First-principles data

* O1-NiO<sub>2</sub> (space group P-3m1), (0001) plane strained biaxially by +1.5%: PBE+D3(BJ) (remark: doubtful) lattice constant c 4.324 Å, strain normal to the (0001) plane -1.587 %
* lithium vanadium fluoride (LiVF<sub>5</sub>) (space group C2/c), FM ordering: GGA-PBEsol lattice constant c 7.443 Å, density 2.881 g/cm³, mean distance to the nearest neighbour 1.837 Å, β of the conventional cell 117.7 °
* MgGePBi (space group R3m), under uniaxial strain of -1.6% in the [1-100] direction: GGA-PBE (remark: doubtful: the k-mesh, or the interpolation on it, may be too coarse) lattice constant c 27.95 Å, mean transverse strain 0.200 %
* MgZrO3 (space group P4mm): PBE+D3(BJ) (remark: doubtful) lattice constant c 4.697 Å
* copper vanadium oxide (Cu<sub>3</sub>VO<sub>4</sub>) (space group I-42m), under uniaxial strain of +3% in the [100] direction: GGA-PBE lattice constant c 8.967 Å, density 5.324 g/cm³, mean distance to the nearest neighbour 1.876 Å, shortest distance from V to its first shell of neighbours 1.778 Å, longest distance from V to its first shell of neighbours 1.778 Å, mean transverse strain -1.512 %
* sodium copper oxide (NaCuO) (space group P4/mmm): GGA-PBEsol (remark: doubtful) lattice constant c 3.589 Å
* Zr<sub>2</sub>CN (space group P4/mmm), (100) plane strained biaxially by +1.5%: GGA-PBEsol lattice constant c 4.681 Å, density 6.909 g/cm³, mean distance to the nearest neighbour 2.314 Å, shortest distance from C to its first shell of neighbours 2.314 Å, longest distance from C to its first shell of neighbours 2.341 Å, strain normal to the (100) plane -0.799 %
* tetragonal BaO<sub>2</sub> (space group I4/mmm), under uniaxial strain of +1% in the [100] direction: GGA-PBEsol lattice constant c 6.743 Å, density 5.827 g/cm³, mean distance to the nearest neighbour 1.863 Å, shortest distance from O to its first shell of neighbours 1.478 Å, longest distance from O to its first shell of neighbours 1.478 Å, mean transverse strain -0.307 % [expt.: unstrained BaO2 (CaC2 type, I4/mmm): c = 6.841 Å; unstrained BaO2 (tetragonal, I4/mmm): density = 5.43 g/cm³]
* Hf<sub>2</sub>GeSiO<sub>8</sub> (space group I-4), (100) plane strained biaxially by -2%: GGA-PBE lattice constant c 10.35 Å, density 8.123 g/cm³, mean distance to the nearest neighbour 1.791 Å, shortest distance from O to its first shell of neighbours 1.664 Å, longest distance from O to its first shell of neighbours 1.780 Å, strain normal to the (100) plane 1.587 %
* TiNiSi4 (space group R-3m), -1.5% uniaxial strain along [1-100]: GGA-PBEsol lattice constant c 22.69 Å, density 4.217 g/cm³, mean distance to the nearest neighbour 2.350 Å, shortest distance from Ni to its first shell of neighbours 2.287 Å, longest distance from Ni to its first shell of neighbours 2.341 Å, mean transverse strain 0.464 %
* SnSiGe<sub>2</sub> (space group P-4m2), under uniaxial strain of -2% in the [100] direction: LDA lattice constant c 5.836 Å, density 5.091 g/cm³, mean distance to the nearest neighbour 2.450 Å, shortest distance from Ge to its first shell of neighbours 2.404 Å, longest distance from Ge to its first shell of neighbours 2.581 Å, mean transverse strain 0.495 %
* manganese telluride (MnTe) (space group P6<sub>3</sub>/mmc), (0001) plane strained biaxially by +2%: GGA-PBEsol (remark: doubtful) lattice constant c 6.090 Å, longest distance from Mn to its first shell of neighbours 3.045 Å [expt.: unstrained MnTe (NiAs type, P63/mmc): a = 4.12, c = 6.7 Å (composition may deviate from nominal)]
* Cu3TaTe3Se (space group R3m), +2.4% biaxial strain in the (10-10) plane: GGA-PBEsol lattice constant c 10.44 Å, density 6.854 g/cm³, mean distance to the nearest neighbour 2.496 Å, shortest distance from Cu to its first shell of neighbours 2.425 Å, longest distance from Cu to its first shell of neighbours 2.985 Å
* Pb<sub>3</sub>C<sub>2</sub>Ge (space group P3m1): rev-vdW-DF2 (remark: doubtful) lattice constant c 20.57 Å
* WMoO6 (space group P4cc), -1% biaxial strain in the (100) plane: GGA-PBEsol lattice constant c 7.894 Å, density 5.893 g/cm³, mean distance to the nearest neighbour 1.812 Å, longest distance from W to its first shell of neighbours 1.898 Å, strain normal to the (100) plane 0.234 %
* stannite Cu<sub>2</sub>MnSnS<sub>4</sub> (space group I-42m), (100) plane strained biaxially by -0.75%: GGA-PBE lattice constant c 10.81 Å, density 4.327 g/cm³, mean distance to the nearest neighbour 2.344 Å, shortest distance from Cu to its first shell of neighbours 2.315 Å, longest distance from Cu to its first shell of neighbours 2.319 Å, strain normal to the (100) plane 0.997 % [expt.: unstrained Cu2MnSnS4 (tetragonal, I-42m): density = 4.38 g/cm³; unstrained Cu2MnSnS4 (I-42m): a = 5.517, c = 10.806 Å (single crystal, 300 K, single-crystal neutron diffraction)]
* SnSi<sub>6</sub>C<sub>7</sub> (space group R3m), under uniaxial strain of -1.5% in the [1-100] direction: GGA-PBEsol lattice constant c 54.38 Å, density 4.008 g/cm³, mean distance to the nearest neighbour 1.894 Å, shortest distance from C to its first shell of neighbours 1.841 Å, longest distance from C to its first shell of neighbours 2.039 Å, mean transverse strain 0.252 %
* SiGe (space group P6<sub>3</sub>/mmc), under uniaxial strain of +2.4% in the [11-20] direction: GGA-PBEsol lattice constant c 12.79 Å, density 3.853 g/cm³, mean distance to the nearest neighbour 2.374 Å, shortest distance from Ge to its first shell of neighbours 2.405 Å, longest distance from Ge to its first shell of neighbours 2.479 Å, mean transverse strain -0.488 %
* CaMnBi<sub>2</sub> intermetallic (space group P4/nmm), (100) plane strained biaxially by +3.6%: GGA-PBEsol lattice constant c 10.91 Å, density 7.843 g/cm³, mean distance to the nearest neighbour 3.022 Å, shortest distance from Ca to its first shell of neighbours 3.370 Å, longest distance from Ca to its first shell of neighbours 3.721 Å, strain normal to the (100) plane -2.838 % [expt.: unstrained CaMnBi2 (P4/nmm): a = 4.5, c = 11.08 Å (diffraction)]
* CdPbSTe (space group R3m): GGA-PBE (remark: doubtful) lattice constant c 21.92 Å
* rutile VO<sub>2</sub> (space group P4<sub>2</sub>/mnm), under uniaxial strain of +3% in the [100] direction: GGA-PBEsol lattice constant c 2.793 Å, density 4.746 g/cm³, mean distance to the nearest neighbour 1.906 Å, shortest distance from V to its first shell of neighbours 1.906 Å, longest distance from V to its first shell of neighbours 1.932 Å, mean transverse strain -1.222 % [expt.: unstrained VO2 (rutile type, P42/mnm): a = 4.55, c = 2.87 Å; unstrained VO2 (tetragonal, P42/mnm): density = 4.65 g/cm³ (theoretical density)]
* zirconium titanium nitride (ZrTi<sub>4</sub>N<sub>5</sub>) (space group I4/m), under uniaxial strain of +2.4% in the [100] direction: GGA-PBE lattice constant c 4.329 Å, density 5.677 g/cm³, mean distance to the nearest neighbour 2.114 Å, shortest distance from Ti to its first shell of neighbours 2.079 Å, longest distance from Ti to its first shell of neighbours 2.240 Å, mean transverse strain -0.465 %
* strontium calcium ruthenium oxide (SrCaRu<sub>2</sub>O<sub>6</sub>) (space group I-42m), (100) plane strained biaxially by +3%: GGA-PBE lattice constant c 8.243 Å, density 5.679 g/cm³, mean distance to the nearest neighbour 2.119 Å, shortest distance from Ru to its first shell of neighbours 2.001 Å, longest distance from Ru to its first shell of neighbours 2.061 Å, strain normal to the (100) plane -2.845 %
* Al<sub>2</sub>PSb (space group R3m), (10-10) plane strained biaxially by -0.5%: GGA-PBEsol lattice constant c 20.14 Å, density 3.507 g/cm³, mean distance to the nearest neighbour 2.443 Å, shortest distance from Sb to its first shell of neighbours 2.585 Å, longest distance from Sb to its first shell of neighbours 2.648 Å, strain normal to the (10-10) plane 0.350 %
* barium iron sulfide (BaFe<sub>2</sub>S<sub>4</sub>) (space group P6<sub>3</sub>22), under uniaxial strain of +1% in the [11-20] direction: GGA-PBEsol lattice constant c 10.96 Å, density 3.629 g/cm³, mean distance to the nearest neighbour 2.323 Å, shortest distance from Ba to its first shell of neighbours 3.309 Å, longest distance from Ba to its first shell of neighbours 3.492 Å, mean transverse strain -0.300 %
* TiTaNbCo<sub>9</sub> intermetallic (space group P4mm), (100) plane strained biaxially by +0.8%: GGA-PBE lattice constant c 10.91 Å, density 9.924 g/cm³, mean distance to the nearest neighbour 2.543 Å, shortest distance from Ta to its first shell of neighbours 2.557 Å, longest distance from Ta to its first shell of neighbours 2.597 Å, strain normal to the (100) plane -0.765 %
* La<sub>5</sub>AgPb<sub>3</sub> intermetallic (space group P6<sub>3</sub>/mcm), (10-10) plane strained biaxially by +0.8%: r²SCAN lattice constant c 7.060 Å, density 7.981 g/cm³, mean distance to the nearest neighbour 3.306 Å, shortest distance from La to its first shell of neighbours 3.180 Å, longest distance from La to its first shell of neighbours 3.695 Å, strain normal to the (10-10) plane -0.670 % [expt.: unstrained La5AgPb3 (P63/mcm): a = 9.774, c = 6.89 Å (powder X-ray diffraction)]
* In2S3 (space group R-3c), +2% biaxial strain in the (10-10) plane: GGA-PBE lattice constant c 18.24 Å, density 4.616 g/cm³, mean distance to the nearest neighbour 2.597 Å, shortest distance from S to its first shell of neighbours 2.591 Å, longest distance from S to its first shell of neighbours 2.789 Å, strain normal to the (10-10) plane -1.793 % [expt.: unstrained In2S3 (I41/amd): density = 4.63 g/cm³; unstrained In2S3 (R-3c): a = 6.561, c = 17.57 Å (diffraction)]
* Mg2Zn3O5 (space group R3m), -1.5% biaxial strain in the (11-20) plane: GGA-PBEsol lattice constant c 38.82 Å, density 4.617 g/cm³, mean distance to the nearest neighbour 1.961 Å, shortest distance from Zn to its first shell of neighbours 1.962 Å, longest distance from Zn to its first shell of neighbours 1.972 Å, strain normal to the (11-20) plane 1.425 %
* lead mercury tin telluride (Pb<sub>2</sub>HgSn<sub>2</sub>Te<sub>5</sub>) (space group P4mm), (001) plane strained biaxially by +2%: r²SCAN lattice constant c 15.99 Å, density 7.517 g/cm³, mean distance to the nearest neighbour 3.105 Å, shortest distance from Hg to its first shell of neighbours 2.914 Å, longest distance from Hg to its first shell of neighbours 3.224 Å, strain normal to the (001) plane -0.387 %
* InGaPAs (space group R3m), under uniaxial strain of -0.75% in the [11-20] direction: GGA-PBE lattice constant c 20.30 Å, density 4.824 g/cm³, mean distance to the nearest neighbour 2.457 Å, shortest distance from In to its first shell of neighbours 2.550 Å, longest distance from In to its first shell of neighbours 2.671 Å, mean transverse strain 0.178 %
* K<sub>4</sub>OI<sub>2</sub> (space group I4/mmm), (100) plane strained biaxially by +2%: GGA-PBE lattice constant c 18.09 Å, density 2.694 g/cm³, mean distance to the nearest neighbour 2.963 Å, shortest distance from I to its first shell of neighbours 3.753 Å, longest distance from I to its first shell of neighbours 3.812 Å, strain normal to the (100) plane -0.856 %